DFT results

* (100) ZrNiSi surface (space group #44), t_film = 3.9 Å: DFT (PBEsol) work function φ 4.4 eV
* Pd7InBi2Te2 (space group #139), neutral point defect V_Pd (10-fold site), simulation box of 24 atoms: DFT (PBEsol) density of states N(E) averaged over approximately EF ± 0.4 eV 0.434 states/eV per atom
* WIr2In (space group #123): HSE12 calculated bandgap 0.0 eV
* La3NiIn3Ge2 (space group #189): MACE-MPA-0 (machine-learned potential) Voigt–Reuss–Hill shear modulus 32.12 GPa, E_VRH 82.16 GPa, elastic constant C11 91.16 GPa, elastic constant C12 45.28 GPa, elastic constant C13 43.92 GPa, elastic constant C33 110.8 GPa
* (110) chalcopyrite AISe surface, t_film = 4.3 Å: DFT (PBEsol) specific surface energy 0.3 J m⁻²
* CaCu5-type YFe5, point defect Lu_Y, substitution level 1/6: r2SCAN meta-GGA density of states N(E) averaged over approximately EF ± 0.4 eV 0.749 states/eV per atom, spin polarisation near the Fermi level -60.99 %, total spin magnetic moment of the cell 72.86 Bohr magnetons, maximum spin magnetic moment on a single atom 2.815 Bohr magnetons
* (110) half-Heusler ErNiSb surface (space group #216), t_film = 8.8 Å: DFT (PBEsol) avg. NN distance rNN 2.596 Å, film thickness measured between the outermost atomic centers 6.809 Å, minimum atomic pair distance r_min 2.537 Å
* Mg3Cu2Zn2P4 (space group P-3m1), neutral Zn vacancy, 33-atom cell, from the pure elements: HSE06 hybrid DFT (remark: doubtful: it includes the strain energy of another functional's geometry) defect formation enthalpy ΔHf 1.2 eV
* Na2ZnSi2O6 (space group Fdd2), Se substituting for O (site 2 of 3), 1 in 24: r2SCAN-L calculated widest band gap in the vicinity of the Fermi level 3.373 eV, calculated HOMO-LUMO energy gap ΔEHL 3.373 eV
* rhombohedral lanthanum gallium oxide: DFT (PBEsol) average volume per atom 12 Å3/atom [experimental value: volume = 11.91 Å³/atom (diffraction)]
* CsKO8Cl2 (space group #166): SevenNet-l3i5 (machine-learned potential) E_form -0.6 eV per atom
* Pb4SSe3 (space group Pmm2), neutral Pb vacancy (site 1 of 3), 32-atom cell: r2SCAN+rVV10 (remark: doubtful) total spin magnetic moment of the cell 0.035 Bohr magnetons